compound  symmetry  system  method  remark  result  observed
In2ZrF6  P-3m1, no. 164  -  LDA  without LO-TO splitting  highest optical phonon frequency at Γ 574 cm-1  -
Rb2NaTlI4  P2/m  -  r2SCAN  without LO-TO splitting  highest optical phonon frequency at Γ 109 cm-1  -
RbScGeBr6  P312, no. 149  -  HSE12  -  calculated energy band gap 4.24 eV  -
BSeCl  Amm2, no. 38  -1% uniaxial strain along [010]  r²SCAN+D3(BJ)  without LO-TO splitting  highest optical phonon frequency at Γ 989 cm-1  -
Ta2NbWRu2  Cmmm, no. 65  +3% uniaxial strain along [001], other dimensions held  HSE06  -  lowest zone-center optical phonon frequency (negative if imaginary) 94.47 cm-1  -
tetragonal YC2  I4/mmm, no. 139  -  HSE06  -  V/N 13.8 Å³/atom  volume = 13.95 Å³/atom (diffraction)
Mn3AsTe4  I-42m  -  r2SCAN  not the ground state  formation energy from the elements -0.23 eV/atom  -
Sn2GePb2  R-3m, no. 166  -  HSE06  -  V/N 35.1 Å³/atom  -
Ag2AlBSe4  I-4  -  HSE06  -  calculated energy band gap 2.44 eV  -
Sc6Ni2PdZn3  Cmmm, no. 65  -  PET-OMat-S (machine-learned potential)  -  polycrystalline transverse sound velocity 2.752 km/s; θ_D from the mean sound velocity 350.8 K  -
LaYO2H2  P-4m2, no. 115  -  PBEsol  -  formation energy from the elements -2.28 eV/atom  -
tetragonal SiS2  I-42d, no. 122  +0.8% biaxial strain in the (110) plane  r2SCAN  -  lowest zone-center optical phonon frequency (negative if imaginary) 122.0 cm-1; κ_l,avg (300 K) 14.69 W/(m K); κ_L perpendicular to c at 300 K 13.11 W/(m K); phonon thermal conductivity along the c-axis at 300 K 17.86 W/(m K); average lattice thermal conductivity of the isotopically pure crystal at 300 K 14.96 W/(m K)  -